First-principles data

| Formula | Symmetry | Theory | Remark | Result | lab value |
|---|---|---|---|---|---|
| SrBe2P2 | I4/mmm, no. 139 | DFT-PBEsol | without LO-TO splitting | top zone-centre optical mode 579 cm^-1 | - |
| ordered Mg0.5Hg0.5Te0.5Se0.5 | Cm, no. 8 | DFT-HSE06 | - | calculated E_g^dir 1.305 eV | - |
| K2FeGeTe4 | I-42m, no. 121 | DFT-PBEsol | - | V/N 31.0 Å3/atom | - |
| MgLaAg2Al | I-4m2, no. 119 | DFT-PBEsol | - | lowest Γ-point phonon frequency excluding acoustic modes (imaginary reported as negative) 80.12 cm^-1 | - |
| Bi2TlO4F | C2/m, no. 12 | DFT-r2SCAN | - | V/N 14.7 Å3/atom | - |
| MoNi2Al | P4/mmm, no. 123 | DFT-PBEsol | - | lowest Γ-point phonon frequency excluding acoustic modes (imaginary reported as negative) 164.9 cm^-1 | - |
| HfSn2GeO8 | Cmm2 | DFT (LDA) | doubtful: it includes the strain energy of another functional's geometry | E_f -2.44 eV atom⁻¹ | - |
| cubic Mg2Si | - | PET-OMAD-S (machine-learned potential) | - | V/N 21.1 Å3/atom | volume 21.22 Å³/atom (diffraction) |